DFT results

Q: What does PBE give for a sheet of InGa5Te5Se (+0.75% biaxial strain in its plane)?
A: The mean distance to the nearest neighbour is 2.606 Å, the height between the outermost atoms is 5.415 Å, the shortest distance from Te to its first shell of neighbours is 2.689 Å and the longest distance from Te to its first shell of neighbours is 2.859 Å.

Task: estimate the LDA result for CsCl-type MnHg (biaxial ε∥ = +3%, (111) plane).
Answer: volume 17 Å³ per atom
When unstrained MnHg (Pm-3m) is measured, the volume is 18.38 Å³/atom (diffraction).

Task: estimate the PBEsol result for trigonal Ba3 O9 Pb1 Ta2 (space group P-3m1).
Answer: density 7.912 g/cm³, mean distance to the nearest neighbour 2.178 Å and lattice constant a 5.913 Å

Q: What does PBEsol give for monoclinic O6 Ru1 Sn1 Sr2 (space group C2/m) (uniaxial strain ∥ [100]: -1%)?
A: The net magnetic moment is 0.2 μB per atom.